Computed values

Crystal, Space group, System, Theory, Calculated smallest direct gap [eV], measured
gallium(II) selenide, P6₃/mmc, on the lattice of GaS, evGW0@r2SCAN, 3.145, "unstrained GaSe (P63/mmc): smallest direct gap 1.97 eV (powder, diffuse reflectance)"